DFT results

Crystal	Symmetry	System	expt.	Theory	Remark	Result
In2AlN3	P-3m1	-	-	revPBE	-	calculated band gap 1.23 eV
CaNi₂P₂	I4/mmm	-	-	PBEsol	-	elastic constant C33 237.6 GPa; elastic constant C44 95.52 GPa; Poisson's ratio (Hill average) 0.243; longitudinal speed of sound in a polycrystal 6.752 km/s; transverse speed of sound in a polycrystal 3.935 km/s; elastic Debye temperature 541.3 K
Al₂InN₄Sc	R3̄m	-	-	PET-OMAD-S (machine-learned potential)	without LO-TO splitting	highest zone-center phonon frequency 713 cm⁻¹
zinc-blende gallium(III) phosphide	F4̄3m	under 2 GPa pressure	GaP (F-43m) at ambient pressure: Grüneisen parameter = 0.76 (high-temperature value, thermal expansion)	PBEsol	doubtful	mean Grüneisen parameter at 300 K 0.633
L12 AuCu3	Pm-3m	at 4 GPa	-	SCAN	doubtful	mean Fermi velocity 8.674 10⁵ m/s
Al₂CoCu	Fm3̄m	-	-	PBEsol	-	resistivity at 300 K 9.9 μΩ cm
cubic dimagnesium stannide	-	under biaxial strain of +1.5% in the (001) plane	unstrained Mg2Sn (Fm-3m): volume = 25.73 Å³/atom (diffraction)	PET-MAD-S 1.6 (machine-learned potential)	-	volume 26.2 Å³ per atom
RhO2	P42/mnm	-	-	LDA	-	volume 10.1 Å³ per atom